With DFT-PBE, we obtain for cubic HfOs [No. 221] ((111)-plane biaxial strain: +1%) a lowest q = 0 optical phonon frequency ν_opt (minus sign if imaginary) of 142.5 cm^-1. With optB88-vdW, we obtain for SiO2 [I41/amd] an atomic volume of 8.8 Å³/atom. In experiments on SiO2 (P3221), the volume is 13.03 Å³/atom (diffraction). Calculations on trigonal ordered Ga0.5Al0.5As [No. 156] with HSE03 yield a computed lowest direct bandgap of 1.408 eV. With rVV10, we obtain for orthorhombic CrTi2HfN4 [No. 47] ((001)-plane biaxial strain: -1%) a near-Fermi-level density of states (DOS, window half-width ≈ 0.2 eV) of 0.388 states/eV per atom, a spin polarisation of the electronic states near the Fermi level of -7.49 % and a maximum site-projected spin moment of 1.918 μB. Calculations on GaBNP [R3m] with SevenNet-l3i5+D3(BJ) (machine-learned potential) yield an atomic volume of 11.7 Å³/atom. With PBE+D3(BJ), we obtain for monoclinic ZrSnS4 [No. 10] a cell length a of 5.745 angstrom, a cell parameter along the b axis of 3.640 angstrom, a c-axis lattice parameter of 6.402 angstrom, a calculated density of 4.197 g/cc, an average nearest-neighbour interatomic distance of 2.556 angstrom and a conventional unit cell angle β of 91.97 deg. With HSE06@PBE, we obtain for cubic ordered Al0.25Ga0.75P [No. 215] ((001)-plane biaxial strain: -3%) a computed lowest direct bandgap of 1.993 eV. With DFT-r2SCAN, we obtain for orthorhombic InGa2Sb3 [No. 21] an atomic volume of 30.9 Å³/atom. With DFT-PBE, we obtain for rhombohedral Li2VNbO6 [No. 146] (remark: doubtful) a m_e* of 2.51 mₑ. Calculations on LuAu2In [Fm-3m] with DFT-PBEsol yield a formation enthalpy of -0.72 eV/atom. Calculations on PbZnS2 [Cm] (-1.5% biaxial strain in the (010) plane) with DFT-PBEsol yield a computed lowest direct bandgap of 1.497 eV. With PBE+D3(BJ), we obtain for hexagonal SiS2 [No. 194] a calculated density of 2.927 g/cc, an average nearest-neighbour interatomic distance of 2.355 angstrom, a cell length a of 3.207 angstrom, a c-axis lattice parameter of 11.74 angstrom and a minimum distance from Si to any other atom of 2.355 angstrom. As measured, SiS2 (Ibam) has a density of 2020 kg/m³ (298 K). With DFT-PBEsol, we obtain for tetragonal Nb2Cr2CN [No. 99] ([100] axis strained uniaxially by -3%) an atomic volume of 10.9 Å³/atom. With DFT-PBE, we obtain for Fe2Co2N [P4/mmm] (at 10 GPa) a volume strain ε_V of -4.337 %. With GW (G₀W₀@PBEsol), we obtain for 4H-SiC ((0001)-plane biaxial strain: -4.5%) a computed lowest direct bandgap of 4.064 eV. Experiment gives unstrained SiC (cubic, F-43m) a smallest direct gap of 6.0 eV (300 K). Calculations on HfMoO5 [Pmn21] with DFT-PBE yield a m_e* of 1.12 mₑ. Calculations on lonsdaleite (C) ((0001)-plane biaxial strain: -2%) with LCBOP (force field) (remark: without LO-TO splitting) yield a highest Γ-point phonon frequency of 1334 cm^-1. In experiments on unstrained C (diamond, Fd-3m), the highest zone-centre phonon is 1332 cm⁻¹ (single crystal, Raman). With DFT-PBEsol, we obtain for rhombohedral ordered In0.5GaAl0.5Se3 [No. 146] ([0001] axis strained uniaxially by -1%) an atomic volume of 21.9 Å³/atom. Calculations on a two-dimensional structure of GaSe with PBE+D3 yield an electron affinity of 3.92 eV. Calculations on hexagonal Co3Ge2 [No. 187] with DFT-r2SCAN yield a net magnetic moment μ of 0.61 μ_B/atom. Calculations on trigonal PdPtTe2 [No. 164] with revPBE yield a near-Fermi-level density of states (DOS, window half-width ≈ 0.2 eV) of 0.546 states/eV per atom. With MACE-MPA-0+D3(BJ) (machine-learned potential), we obtain for cubic PbTiO3 [Pm-3m] (started as Pm-3m) a formation enthalpy of -2.50 eV/atom. When PbTiO3 (P4mm) is measured, the formation enthalpy is -1194 kJ/mol, or -2.476 eV/atom (298 K, Kubaschewski's thermochemical tables). Calculations on WC-type NbN ((0001)-plane biaxial strain: -2.4%) with DFT-PBE yield a lowest q = 0 optical phonon frequency ν_opt (minus sign if imaginary) of 533.0 cm^-1. With rev-vdW-DF2, we obtain for orthorhombic TaW3S8 [No. 25] an atomic volume of 18.2 Å³/atom. Calculations on orthorhombic CaLaAuSi3 [No. 38] with CHGNet 0.3.0 (machine-learned potential) yield an atomic volume of 22.1 Å³/atom. With PET-OMAD-S (machine-learned potential), we obtain for orthorhombic Ga2AlAs2Sb [No. 44] ([100] axis strained uniaxially by -0.75%) (remark: without LO-TO splitting) a highest Γ-point phonon frequency of 351 cm^-1. With PBE+D3(BJ), we obtain for trigonal NbWMo2S8 [No. 156] ((0001)-plane biaxial strain: +2.25%) a cell length a of 3.258 angstrom, a c-axis lattice parameter of 23.86 angstrom, a calculated density of 5.489 g/cc, an average nearest-neighbour interatomic distance of 2.433 angstrom, a shortest S nearest-neighbour distance of 2.423 angstrom and a longest S bond length in the first coordination shell of 2.456 angstrom. With PET-MAD-S 1.6 (machine-learned potential), we obtain for rhombohedral Pb2SnCd2Te5 [No. 160] a formation enthalpy of -0.43 eV/atom. Calculations on Hf3SiNb2N6 [P-3m1] (+1.5% uniaxial strain along [11-20], other dimensions held) with DFT-PBEsol yield an average nearest-neighbour interatomic distance of 2.135 angstrom, a shortest Si nearest-neighbour distance of 2.019 angstrom and a longest Si bond length in the first coordination shell of 2.062 angstrom. Calculations on hexagonal ScN [No. 194] ((0001)-plane biaxial strain: +1.5%) with GLLB-SC yield a m_e* of 0.46 mₑ. Calculations on hexagonal WP [No. 187] with PET-OMat-S (machine-learned potential) yield an isotropic shear modulus μ (Hill approximation) of 144.9 GPa, a Hill-averaged Young's modulus of 359.6 GPa, a C11 of 360.9 GPa, a C12 of 122.5 GPa, a C13 of 156.2 GPa and a C33 of 540.2 GPa. Calculations on cubic CrN with LDA (VWN) (remark: not the ground state) yield a near-Fermi-level density of states (DOS, window half-width ≈ 0.2 eV) of 0.962 states/eV per atom, an average Fermi velocity of 3.012 10⁵ m/s, a spin polarisation of the electronic states near the Fermi level of 29.40 % and a maximum site-projected spin moment of 1.398 μB. Experiment gives CrN (Fm-3m) an ordered moment of 2.4 μB (for Cr, in the orthorhombic phase below the Néel point, by neutron diffraction).